{"compound": "lithium niobium oxide (Li4NbO4)", "space_group": "I4/m, #87", "system": "+1.5% isotropic strain within the (001) plane", "method": "PET-OMAD-S (machine-learned potential)", "strain energy per atom [meV per atom]": 2.494, "mean in-plane normal stress in the tension-positive convention [GPa]": 2.382}
{"compound": "cadmium vanadium oxide (CdVO3)", "space_group": "Cmcm, #63", "observed": "CdVO3 (Pnma): net moment = 0.2 μB/atom (roughly, at 2 K, by SQUID magnetometry, on a polycrystal)", "method": "r2SCAN", "net magnetization [μB/atom]": 0.20}
{"compound": "corundum-type In2O3", "space_group": "R-3c", "system": "+2% biaxial strain in the (0001) plane", "observed": "unstrained In2O3 (R-3c): volume = 12.61 Å³/atom (diffraction)", "method": "PET-OMat-S+D3(BJ) (machine-learned potential)", "V/N [Å³ per atom]": 13.3}
{"compound": "Mg-La-Y compound Mg5LaY4", "space_group": "P4/mmm, #123", "method": "r2SCAN", "remark": "doubtful: it includes the strain energy of another functional's geometry", "E_form [eV atom⁻¹]": -0.12}
{"compound": "Al3B3N5As", "space_group": "Cm, #8", "method": "PBEsol", "V/N [Å³ per atom]": 10.5}
{"compound": "titanium niobium silicide (TiNbSi4)", "space_group": "I4/mmm, #139", "method": "PBE", "E_form [eV atom⁻¹]": -0.11}
{"compound": "strontium niobium titanium oxide (Sr2NbTiO6)", "space_group": "P4/mmm, #123", "system": "uniaxial [001] strain of -1%", "method": "PET-OMAD-S (machine-learned potential)", "V/N [Å³ per atom]": 12.3}
{"compound": "zincblende magnesium monosulfide", "system": "uniaxial [111] strain of +1.5%", "observed": "unstrained MgS (Fm-3m): volume = 17.61 Å³/atom (diffraction)", "method": "r2SCAN", "V/N [Å³ per atom]": 22.9}
{"compound": "ordered Mg0.75Zn0.25O", "space_group": "Pm-3m, #221", "system": "+3.6% shear deformation between [001] and [110]", "method": "PBE", "strain energy per atom [meV per atom]": 4.920, "stress in shear [GPa]": 4.500}
{"compound": "barium strontium titanium oxide (BaSr2Ti3O9)", "space_group": "Cmmm, #65", "method": "r2SCAN", "CBM effective mass [m0]": 0.62}
{"compound": "TeSe", "space_group": "P3221", "system": "+1.6% biaxial strain in the (0001) plane, other dimensions held", "method": "PET-OMat-S+D3(BJ) (machine-learned potential)", "strain energy per atom [meV per atom]": 2.621, "mean in-plane normal stress in the tension-positive convention [GPa]": 0.908}
{"compound": "Mo-Mn-Ir-Pt compound Mo3Mn3IrPt", "space_group": "Pm, #6", "system": "+1.5% isotropic strain within the (001) plane", "method": "PET-OMat-S (machine-learned potential)", "V/N [Å³ per atom]": 13.9}
{"compound": "SnSSe", "space_group": "Cc, #9", "method": "PBE+D3(BJ)", "E_form [eV atom⁻¹]": -0.35}
{"compound": "Mg3SeTe2", "space_group": "C2/m, #12", "method": "r2SCAN", "V/N [Å³ per atom]": 24.3}
{"compound": "CsMoIn2F6", "space_group": "Fm-3m", "method": "rev-vdW-DF2", "net magnetization [μB/atom]": 0.30}
{"compound": "Ba2TiTaO6", "space_group": "P4/mmm", "method": "r2SCAN", "E_form [eV atom⁻¹]": -3.32}
{"compound": "GeSi2C2Sn", "space_group": "Imm2", "system": "+0.5% uniaxial strain along [010]", "method": "MACE-MPA-0 (machine-learned potential)", "V/N [Å³ per atom]": 15.3}
{"compound": "BaNi2GeSn", "space_group": "I4mm, #107", "system": "uniaxial [110] strain of +3%", "method": "PET-OMat-S (machine-learned potential)", "V/N [Å³ per atom]": 22.3}
{"compound": "AgHV2O6", "space_group": "R3, #146", "method": "PBEsol", "E_form [eV atom⁻¹]": -1.67}
{"compound": "B2NP", "space_group": "R3m, #160", "system": "-1% isotropic strain within the (0001) plane", "method": "PBE", "remark": "without LO-TO splitting", "highest-frequency Γ mode without LO–TO splitting [cm^-1]": 978}
{"compound": "In2Ga4N3Sb3", "space_group": "Cm, #8", "method": "r2SCAN", "E_form [eV atom⁻¹]": 0.02}
{"compound": "lead tin titanium oxide (Pb2SnTiO6)", "space_group": "Amm2, #38", "system": "+0.5% isotropic strain within the (001) plane", "method": "WC", "V/N [Å³ per atom]": 13.3}
{"compound": "tetratantalum hafnium pentacarbide", "space_group": "Immm, #71", "system": "uniaxial [001] strain of -0.5%", "method": "r2SCAN", "V/N [Å³ per atom]": 11.3}
{"compound": "Mo-Nb-Al compound MoNbAl4", "space_group": "P2, #3", "system": "7.5 GPa", "method": "PBE", "D(E) averaged from about 0.4 eV below to about 0.4 eV above EF [states/eV per atom]": 0.744}
{"compound": "β-NaFeO2-type zinc germanium dinitride", "system": "+1.5% isotropic strain within the (001) plane", "observed": "ZnGeN2 (ordered orthorhombic, wurtzite-derived, Pna21): a = 6.44, b = 5.467, c = 5.191 Å (Pna21 setting, x-ray diffraction, on the paper's own axes)", "method": "PBEsol", "cell length a [Å]": 5.541, "length of lattice vector b [Å]": 6.517, "cell length c [Å]": 5.157, "crystallographic density Dx [g/cc]": 5.922, "mean NN distance [Å]": 1.921, "shortest Zn nearest-neighbour distance [Å]": 2.037}
{"compound": "hcp elemental ruthenium", "method": "PET-MAD-S 1.6 (machine-learned potential)", "remark": "without LO-TO splitting", "highest-frequency Γ mode without LO–TO splitting [cm^-1]": 228}
{"compound": "ordered TiSTe0.75Se0.25", "system": "sheet", "method": "PBEsol", "E_vac − EF [eV]": 4.81}
{"compound": "cobalt nickel oxide (CoNiO2)", "space_group": "R-3m, #166", "method": "r2SCAN", "largest on-site spin moment [Bohr magnetons]": 2.547}
{"compound": "Au3In5Sn3Sb", "space_group": "Amm2", "method": "PBEsol", "D(E) averaged from about 0.4 eV below to about 0.4 eV above EF [states/eV per atom]": 0.428}
{"compound": "α-elemental tantalum", "observed": "volume = 18.01 Å³/atom (diffraction)", "method": "RPBE", "V/N [Å³ per atom]": 18.6}
{"compound": "otavite (CdCO3)", "space_group": "R-3c", "system": "+3% biaxial strain in the (0001) plane", "method": "RPBE", "hole effective mass (harmonic mean over directions) [m0]": 2.041, "strain energy per atom [meV per atom]": 9.677, "mean in-plane normal stress in the tension-positive convention [GPa]": 4.035}
{"compound": "ordered Sc0.6In0.4N", "space_group": "I4/mmm, #139", "method": "PBEsol", "remark": "without LO-TO splitting", "highest-frequency Γ mode without LO–TO splitting [cm^-1]": 622}